DFT results

LAK run on hexagonal Rb1 Se4 Tl1 Y2 in P-6m2, +2% biaxial strain parallel to (11-20) finished: calculated direct gap Eg,dir = 3.130 eV
DFT-PBEsol run on hexagonal Ba1 Ca1 H1 N1 in P6_3mc, +2.4% [0001] uniaxial strain finished: calculated direct gap Eg,dir = 1.823 eV
HSE06+D3 run on orthorhombic C4H10NO5Re in Pca2_1, pressure: 0.5 GPa finished: calculated direct gap Eg,dir = 5.281 eV
r2SCAN0 run on monoclinic Cu2SiS3, pressure: 10 GPa finished: calculated direct gap Eg,dir = 3.641 eV [measured: Cu2SiS3 (Cc) at ambient pressure: band gap = 2.56 eV (powder)]
DFT-HSE06 run on trigonal Cs1 F6 Ga1 Hg1 in P312, under +1.5% shear between [11-20] and [1-100] finished: calculated direct gap Eg,dir = 5.175 eV, ΔE vs. the undeformed cell = 0.131 meV/atom, shear stress = 0.140 GPa
DD-RSH-CAM run on rhombohedral Ag3 As2 Cs1 Rb2 in R-3m finished: calculated direct gap Eg,dir = 2.343 eV
DFT-HSE06 run on kyanite (Al2SiO5) in P-1, uniaxial ε_[010] = +3%, ε⊥ = 0 finished: calculated direct gap Eg,dir = 7.487 eV, uniaxial stress (+ tensile, − compressive) = 10.58 GPa [measured: unstrained Al2SiO5 (kyanite, P-1): band gap = 9.4 eV (300 K, normal-incidence specular reflectance)]
r2SCAN+rVV10+SOC run on orthorhombic Br1 Lu1 O1 in Pmmn, using the ScOBr cell parameters finished: calculated direct gap Eg,dir = 4.590 eV
GFN1-xTB (tight binding) run on monoclinic ordered WS1.5Se0.5 in Cm, -1.2% biaxial strain parallel to (100) (remark: doubtful: it relaxed to a cell whose proportions differ from the given one's by over 8%) finished: calculated direct gap Eg,dir = 1.872 eV
DFT (LDA) run on hexagonal Rb1 Sb1 Sr1 in P6_3/mmc, using the KSrSb cell parameters finished: calculated direct gap Eg,dir = 0.608 eV
DFT-PBEsol run on orthorhombic ordered AlP0.25As0.75 in Amm2 finished: calculated direct gap Eg,dir = 1.291 eV
GW (G0W0 from PBE) run on rhombohedral LaOF in R-3m finished: calculated direct gap Eg,dir = 6.948 eV
DFT-HSE06 run on hexagonal ordered Si0.5Sn0.5 in P6_3mc finished: calculated direct gap Eg,dir = 0.776 eV, median photon energy of the optical transitions = 3.774 eV
TPSSh run on tetragonal Ag2 Mg1 Se4 Sn1 in I-42m, +1.5% biaxial (110) strain at constant perpendicular cell length finished: calculated direct gap Eg,dir = 0.835 eV
DFT-HSE06 run on monoclinic Mg1 O8 Sb2 Sn1 in C2/m finished: calculated direct gap Eg,dir = 2.516 eV
DFT-r2SCAN run on rhombohedral Al5 As4 B2 P3 in R3m finished: calculated direct gap Eg,dir = 0.771 eV
DFT-HSE06 run on tetragonal Cl4 I2 K2 Sn1 in I4/mmm, using the Rb2SnCl4I2 cell parameters finished: calculated direct gap Eg,dir = 2.395 eV, median photon energy of the optical transitions = 8.853 eV
r2SCAN50 run on trigonal ordered In0.25Al0.75As0.875P0.125 in P3m1 finished: calculated direct gap Eg,dir = 4.280 eV
HSE06+D3 run on monoclinic C5H6N4O in P2_1 finished: calculated direct gap Eg,dir = 3.377 eV
DFT (LDA) run on HgTe in P3221, -3.6% uniaxial strain along [0001] finished: calculated direct gap Eg,dir = 0.367 eV [measured: unstrained HgTe (zincblende, F-43m): band gap = 0.0 eV (298 K, zero-gap, direct)]
r2SCANh run on monoclinic Cd1 Ge1 I4 in C2/m, pressure: 2 GPa finished: calculated direct gap Eg,dir = 2.768 eV
r2SCAN+rVV10 run on rhombohedral Sb2 Se2 Te1 in R3m finished: calculated direct gap Eg,dir = 0.528 eV
DFT-HSE06 run on La2GeI2 in R-3m finished: calculated direct gap Eg,dir = 0.776 eV
r2SCANh run on Ag2HfSO6 in Fm-3m, at 10 GPa finished: calculated direct gap Eg,dir = 4.367 eV